Computed values

ordered FeSbSe$_{0.75}$S$_{0.25}$ (P1) was studied in DFT (LDA), where its theoretical E$_g$ (direct) equals 0.565 eV.
Within hybrid DFT (HSE06), Ca$_2$CdSb$_2$ (Cmc2$_1$) is found to have a theoretical E$_g$ (direct) of 1.169 eV.
Within WC, ordered In$_{0.5}$Al$_{2.5}$BN$_4$ (P3m1) is found to have a theoretical E$_g$ (direct) of 1.244 eV.
Within TASK, Ag$_2$GeS$_3$ (Cc) is found to have a theoretical E$_g$ (direct) of 1.427 eV. Experiment gives Ag2GeS3 (Cmc21) a smallest direct gap of 2.13 eV (powder, UV-vis diffuse reflectance).
Within HSE06+D3(BJ), CH3SiNO (Pnma) is found to have a theoretical E$_g$ (direct) of 7.190 eV.
Within LMBJ, AgCd$_2$InS$_4$ (I$\bar{4}$2m) is found to have a theoretical E$_g$ (direct) of 1.918 eV.
Within r2SCAN+D3(BJ), C$_6$H$_{16}$Al$_2$Cl$_4$N$_2$ (P$\bar{1}$) (+1% [010] uniaxial strain) is found to have a theoretical E$_g$ (direct) of 6.330 eV.
Within DD-PBE0+SOC, monoclinic YCuSnS3 (P21/m, #11) is found to have a theoretical E$_g$ (direct) of 2.285 eV.
Within mBEEF, Sr$_3$MoO$_6$ (C2/m) is found to have a theoretical E$_g$ (direct) of 2.917 eV.
Within AM05, Sr2SiS4 (Ama2) is found to have a theoretical E$_g$ (direct) of 3.343 eV. In experiments on Sr2SiS4 (P21/m), the optical gap is 4.35 eV (roughly, the onset of absorption, at an unstated temperature, by diffuse reflectance, on a powder).
La$_2$Hf$_2$O$_5$Se$_2$ (I4/mmm) (biaxially strained by -1.5% in the (001) plane) was studied in hybrid DFT (HSE06), where its theoretical E$_g$ (direct) equals 2.664 eV.
Within DFT (LDA), HfTi$_2$SnS$_8$ (P3m1) is found to have a theoretical E$_g$ (direct) of 0.432 eV.
ordered K$_{0.5}$Li$_{0.5}$NbS$_3$ (R3) (biaxially strained by +3% in the (10$\bar{1}$0) plane) was studied in GLLB-SC, where its theoretical E$_g$ (direct) equals 2.302 eV.
SnZn$_4$S$_3$Se$_2$ (Imm2) was studied in optB88-vdW, where its theoretical E$_g$ (direct) equals 1.250 eV.
InBN$_2$ (C2/m) was studied in rev-vdW-DF2 (remark: doubtful: the gap is so narrow that the bands may be crossed or inverted), where its theoretical E$_g$ (direct) equals 0.078 eV.
AgGaS2 (P3m1) (+1.5% uniaxial strain along [11-20]) was studied in HISS, where its theoretical E$_g$ (direct) equals 2.299 eV and its hole effective mass (harmonic mean over directions) equals 0.534 m_e. In experiments on unstrained AgGaS2 (I-42d), the band gap is 2.73 eV (direct).